Compound & Space group & Case & Theory & Result & expt. \\
\hline
copper silver fluoride (Cu2AgF3) & No. 164 & - & PBE+U & magnetic moment 0.04 μB/atom & - \\
ordered Sn0.25Si1.25Ge0.5C & No. 156 & ε_[1-100] = -0.5%, uniaxial & DFT-PBE & volume per atom 14.5 A^3/atom & - \\
SnSiC2 & P3m1 & -1% uniaxial strain along [0001] & PW91 & calculated lowest direct band-gap energy E_dir 2.274 eV & - \\
NiS & Fm-3m & +0.5% biaxial strain in the (001) plane & BLYP & calculated band-gap energy 0.00 eV & unstrained NiS (hexagonal NiAs-type, low-temperature phase, P63/mmc): band gap 0.15 eV (single crystal, optical reflectivity) \\